Calculated properties

alpha-NaH2N, [001] axis strained uniaxially by +1.5%
functional: DFT (PBEsol)
mean atomic volume: 11.2 Å³ per atom
experiment: unstrained NaH2N (Fddd): volume 11.79 Å³/atom (diffraction)